DFT results

Formula & Space group & Case & expt. & Theory & Remark & Result \\
\hline
Hf2ZrC3 & I4/mmm & (110) surface, 9.3 Å film & - & r2SCAN meta-GGA & - & work function 3.96 eV \\
γ-Mg₂GeO₄ & - & Sn incorporated on the Ge sublattice (Sn_Ge), on 1 of 8 sublattice sites & Mg2GeO4 (spinel, Fd-3m): optical gap 5.1 eV (film, spectroscopic ellipsometry) & HSE06 hybrid DFT & - & calculated widest gap near the Fermi level 4.960 eV; calculated gap between filled and empty levels 4.960 eV \\
Ta2W & P-3m1 & (11-20) surface, 9.1 Å film & - & DFT (PBEsol) & - & surface energy 2.89 J/m² \\
MgNi4Sb & F-43m & - & - & r2SCAN meta-GGA & - & density of states within about 0.4 eV of the Fermi level 0.941 states/eV per atom \\
Mn4Co3Ni & I4/mmm & (100) surface, 4.0 Å film & - & r2SCAN+rVV10 & - & work function 4.47 eV \\
InGaP2 & P3m1 & neutral Ga-on-P antisite (next to 1 Ga and 3 In), 36-atom cell, from the pure elements & - & DFT (PBEsol) & doubtful & formation energy 2.03 eV \\
Ni4Cu3Al & Pmm2 & - & - & PBEsol+DMFT & - & largest lasting moment of a d shell in the paramagnet 0.168 μB; largest instantaneous moment of a d shell 1.001 μB \\
TiMoCN & P6₃mc & S incorporated on the N sublattice (S_N), on 1 of 8 sublattice sites & - & DFT (PBEsol) & - & lattice constant a 2.922 Å; lattice constant c 11.17 Å; mean distance from the doped site to its 6 nearest neighbours 2.339 Å; change in volume per atom 3.107 % \\
WMo₅N₃ & P3m1 & neutral N vacancy defect (Vac_N) (site 1 of 3), supercell size: 36 atoms & - & HISS & - & density of states within about 0.4 eV of the Fermi level 0.433 states/eV per atom \\
ScAu₃O₆ & P-1 & Pt incorporated on the Au sublattice (Pt_Au) (site 1 of 3), on 1 of 9 sublattice sites & - & B3LYP & doubtful & calculated widest gap near the Fermi level 1.771 eV \\
La2PtGa & P21/m & - & - & DFT (PBEsol) & - & density of states within about 0.4 eV of the Fermi level 0.988 states/eV per atom \\
FeCo3Ni2 & C2/m & (110) surface, 9.6 Å film & - & DFT (PBEsol) & - & mean distance to the nearest neighbour 2.380 Å; distance between the film's outermost nuclei 8.559 Å; shortest distance between two atoms 2.307 Å \\
β-GaSe & P6₃/mmc & - & band gap 2.0 eV & HSE06+D3(BJ) & - & calculated widest gap near the Fermi level 1.888 eV; calculated gap between filled and empty levels 1.888 eV \\
CsScTl₂Cl₆ & R3 & neutral Cl vacancy defect (Vac_Cl) (site 1 of 2), supercell size: 30 atoms & - & DFT (PBEsol) & - & calculated widest gap near the Fermi level 3.335 eV; calculated gap between filled and empty levels 0.108 eV \\
CaCu2O3 & Pmmn & Bi substituting for Cu, 1 in 16 & - & DFT-LDA & - & density of states within about 0.4 eV of the Fermi level 0.304 states/eV per atom \\
InGa₂As₂Sb(010) & Cm & 8.4 Å thick film & - & r2SCAN+D4 & - & surface energy 0.68 J/m² \\
Ca₃Cu₃Zn₈ & C2/m & - & - & r2SCAN meta-GGA & - & density of states within about 0.4 eV of the Fermi level 0.399 states/eV per atom \\
ordered PbS₀.₇₅Te₀.₂₅ & Fmmm & - & - & vdW-DF-cx & doubtful: the cell's symmetry or starting geometry may have kept it from a lower structure & calculated band gap 0.26 eV \\
β′-MoO₃ & - & Ir incorporated on the Mo sublattice (Ir_Mo) (site 1 of 2), on 1 of 8 sublattice sites & - & DFT (PBEsol) & doubtful: the moment doesn't fit the electron count, so bands are partly filled on this k-mesh & net spin moment of the cell 2.333 μB; largest spin moment on one atom 0.724 μB \\
BaSr₂CrF₈(110) & P-1 & 7.1 Å thick film & - & DFT (PBEsol) & - & ionization energy 4.48 eV \\
Pt₃Au₂Cu₄(100) & C2/m & 8.0 Å thick film & - & DFT (PBEsol) & - & surface energy 1.90 J/m² \\
Pd₂Au₃In & Fddd & - & - & MACE-MPA-0 (machine-learned potential) & - & formation energy -0.24 eV per atom \\
TiCoAl(10-10) & P-62m & 19.9 Å thick film & - & DFT (PBEsol) & - & magnetic moment 0.02 μB per atom \\
Zr₈Cu & I4/mmm & - & - & HSE06 hybrid DFT & - & calculated band gap 0.00 eV \\
Mg₃MnO₄ & I4/mmm & - & - & r2SCAN meta-GGA & not the ground state & formation energy -2.67 eV per atom \\
Ca₂AlGeP & P2₁/m & neutral Ge vacancy defect (Vac_Ge), 30-atom cell, chemical potentials of the pure elements & - & r2SCAN+D3(BJ)-ATM & - & formation energy 2.66 eV \\
NaCr5Se8 & C2/m & neutral Se interstitial, 28-atom cell & - & r2SCAN meta-GGA & - & calculated gap between filled and empty levels 0.192 eV \\
MnS₂ & - & As incorporated on the S sublattice (As_S) in a sheet, on 1 of 24 sublattice sites & - & TM & - & work function 5.77 eV \\
CaY₂HfP₄ & P2/m & - & - & TM & - & density of states within about 0.4 eV of the Fermi level 0.159 states/eV per atom \\
LaIrZn & - & (11-20) film, about 11 Å thick & - & optB88-vdW & - & density of states within about 0.2 eV of the Fermi level 0.467 states/eV per atom \\
Y₂SbTe(110) & P4/mmm & 12.2 Å thick film & - & HSE06 hybrid DFT & doubtful & work function 3.13 eV \\
BaS₃ & Aea2 & - & BaS3 (P21212): volume 24.16 Å³/atom (diffraction) & r2SCAN+SOC & - & volume 28.6 Å³ per atom \\